DFT results

Fe$_{3}$Li$_{4}$O$_{16}$P$_{4}$Sb [P1, No. 1] | r2SCAN+U | nearest neighbours (P–O) 1.51 Å | nearest neighbours (Fe–O) 1.95 Å | nearest neighbours (Li–O) 1.97 Å | nearest neighbours (Sb–O) 2.05 Å
Sc$_{4}$Ru$_{3}$Al intermetallic [R-3m, No. 166] | r²SCAN | interband ε2 (3 eV) 14 | interband ε2 (5 eV) 9.9
S [C222$_{1}$, No. 20] | r2SCAN+rVV10 | volume 24.8 Å³/atom [observed: S (Fddd): volume 25.78 Å³/atom (diffraction)]
nickel platinum germanide NiPt$_{3}$Ge$_{4}$ [Pm, No. 6] | r²SCAN | plasma frequency 4.24 eV | rms Fermi velocity 6.16 ×10⁵ m/s | resistivity times mean free path 18.3 ×10⁻¹⁶ Ω m² | lowest plasma frequency 3.71 eV | highest plasma frequency 4.65 eV | resistivity times mean free path along best axis 15.8 ×10⁻¹⁶ Ω m²
Ca$_{4}$PdGa intermetallic [C2/c, No. 15] | r²SCAN | electrons per atom (filled shells, Pd 4d) 9.7 | band centre from the Fermi level (filled shells, Pd 4d) -3.10 eV | electrons per atom (filled shells, Ga 4s) 1.7 | band centre from the Fermi level (filled shells, Ga 4s) -5.80 eV | electrons per atom (filled shells, Ga 4p) 3.7 | band centre from the Fermi level (filled shells, Ga 4p) -1.08 eV
thallium copper plutonium bromide TlCuPuBr$_{5}$ [C2/c, No. 15] | r2SCAN+U | energy above hull 52 meV/atom | density 5.48 g/cm³
sodium copper manganese selenide NaCuMnSe$_{3}$ [P2$_{1}$/m, No. 11] | HSE | calculated band gap 0.00 eV
La$_{3}$IrAg intermetallic [P-1, No. 2] | r²SCAN | nearest neighbours (La–Ir) 2.80 Å | nearest neighbours (Ag–Ag) 2.95 Å
MnO$_{24}$P$_{6}$Sn$_{2}$Ti$_{3}$ [R3, No. 146] | r2SCAN+U | magnetic moment 0.14 μB/atom
SrAgGaF6 [P-31c] | r²SCAN | field gradient Vzz (Ag) 6.00 ×10²¹ V/m² | field gradient's asymmetry (Ag) 0.00 | field gradient Vzz (Sr) 7.93 ×10²¹ V/m² | field gradient's asymmetry (Sr) 0.00 | quadrupole coupling size (Sr) 58.5 MHz | highest NQR line (Sr) 9.75 MHz
C$_{28}$H$_{32}$N$_{16}$ [P-1, No. 2] | r2SCAN+rVV10 | mean Bader basin volume (C) 8.9 Å³ | mean Bader basin volume (H) 6.6 Å³ | mean Bader basin volume (N) 13.1 Å³
KBeP [Pnma] | r2SCAN shifted to the HSE06 gap | onset of direct absorption at 1 per μm 3.16 eV | calculated onset above band gap 0.37 eV | onset of direct absorption at 10 per μm 3.20 eV | direct absorption at 589 nm 0.00 per μm | efficiency of an ideal solar cell 0.5 μm thick by direct absorption 3.4 %
TbPt₂Sn [P6₃/mmc, no. 194] | r²SCAN | nearest neighbours (Pt–Sn) 2.74 Å | nearest neighbours (Tb–Pt) 3.00 Å
antiperovskite Sc3InB [Pm-3m] | r²SCAN | permittivity at 633 nm (ε1) 5.5 | permittivity at 633 nm (ε2) 11
LiRaB3S6 [Cc] | r²SCAN | field gradient Vzz (Li) 0.043 ×10²¹ V/m² | field gradient's asymmetry (Li) 0.61 | quadrupole coupling size (Li) 0.042 MHz | highest NQR line (Li) 0.022 MHz | field gradient Vzz (Ra) 9.03 ×10²¹ V/m² | field gradient's asymmetry (Ra) 1
KH2PO3S [Cm] | r²SCAN | volume 14.3 Å³/atom [observed: volume 14.40 Å³/atom (293 K, diffraction)]
Sc$_{8}$Ag$_{2}$Zn intermetallic [C2/m, No. 12] | r²SCAN | field gradient Vzz (Ag) -9.87 ×10²¹ V/m² | field gradient's asymmetry (Ag) 0.43 | field gradient Vzz (Zn) -0.84 ×10²¹ V/m² | field gradient's asymmetry (Zn) 0.69 | quadrupole coupling size (Zn) 2.48 MHz | highest NQR line (Zn) 0.690 MHz
MgNiRhIn [F-43m] | r²SCAN | magnetisation 0.050 T | spin polarisation at Fermi level 33 %
Zr$_{4}$Pd$_{2}$In$_{5}$ intermetallic [P2/m, No. 10] | r²SCAN | hydrostatic bulk modulus 97.2 GPa
C$_{12}$H$_{13}$NOS [P2$_{1}$, No. 4] | r2SCAN+rVV10 | volume 9.4 Å³/atom
LaAuIn$_{6}$ intermetallic [P4/mmm, No. 123] | r²SCAN | states at the Fermi level 0.26 per eV per atom
BrI$_{2}$In [P1, No. 1] | r2SCAN shifted to the HSE06 gap+SOC | refractive index at 589 nm (at 54° from c) 2.33 | refractive index at 589 nm (at 25° from a) 2.40 | refractive index at 589 nm (at 36° from b) 2.41
BaYPd$_{2}$ intermetallic [P4/mmm, No. 123] | r²SCAN | mean Bader charge (Ba) 1.09 e | mean Bader charge (Y) 1.69 e | mean Bader charge (Pd) -1.39 e
RbZn$_{13}$ intermetallic [Fm-3c, No. 226] | r²SCAN | colour CIELAB (L*) 86 | colour CIELAB (a*) 1 | colour CIELAB (b*) -1 | colour CIELAB (C*) 2
ZnPt2AuO6 [Cmmm] | r²SCAN | formation energy -0.67 eV/atom
C8H8Br2 [P21/c] | r2SCAN+rVV10 | mean Bader charge (C) -0.03 e | mean Bader charge (H) 0.08 e | mean Bader charge (Br) -0.19 e
barium lanthanum aluminum germanide BaLaAl$_{2}$Ge$_{2}$ [P-3m1, No. 164] | r²SCAN | mean Bader charge (Ba) 1.12 e | mean Bader charge (La) 1.35 e | mean Bader charge (Al) 1.03 e | mean Bader charge (Ge) -2.27 e
magnesium iron ruthenium carbide MgFe$_{2}$RuC [P4/mmm, No. 123] | r²SCAN | resistivity times mean free path along worst axis 32.3 ×10⁻¹⁶ Ω m²
CoCu$_{2}$GeSe$_{4}$ [I-4, No. 82] | r²SCAN | electrons per atom (filled shells, Ge 4p) 2.2 | electrons per atom (filled shells, Se 4p) 4.7 | band centre from the valence band top (filled shells, Se 4p) -3.85 eV
Li2LaAcF8 [I-4] | r2SCAN shifted to the HSE06 gap | onset of direct absorption at 1 per μm 9.56 eV | calculated onset above band gap 0.01 eV | onset of direct absorption at 10 per μm 9.67 eV | direct absorption at 589 nm 0.00 per μm | efficiency of an ideal solar cell 0.5 μm thick by direct absorption 0.0 %
yttrium copper silver germanide Y$_{2}$Cu$_{3}$AgGe$_{4}$ [P-4m2, No. 115] | r²SCAN | interband ε2 (3 eV) 15 | interband ε2 (5 eV) 8.8
barium gallium uranium oxide BaGaUO$_{5}$ [C2/c, No. 15] | r2SCAN+U | quadrupole coupling size (Ga) 8.21 MHz | highest NQR line (Ga) 4.38 MHz